First-principles data

According to HSE06, Mn₂Ga₂Se₅ (P3̄m1) has a calculated energy band gap of 0.7 eV.
At the HSE06 level, BaAl2As2 (P21/c) shows a calculated energy band gap of 1.5 eV.
Experiment gives In0.5Ga0.5N (alloy, wurtzite, P63mc) a band gap of 1.75 eV (film, 295 K, optical absorption). At the HSE06 level, InGaN₂ (Pmc2₁) shows a calculated energy band gap of 1.6 eV.
According to HSE06, Mn₇O₈ (Fm3̄m) has a calculated energy band gap of 2.2 eV.
According to HSE06, Y₃CuSiS₇ (P6₃) has a calculated energy band gap of 2.7 eV.
At the DD-RSH-CAM with spin-orbit coupling level, Li2HgSnTe4 (I-4) shows a calculated energy band gap of 1.8 eV.
At the r²SCAN level, YbAgInGa (Pnma) (spin polarization neglected) shows a calculated energy band gap of 0.0 eV.
According to r²SCAN, LaHoSiO4Te (Pbcm) (remark: 4f levels left out) has a calculated energy band gap of 2.2 eV.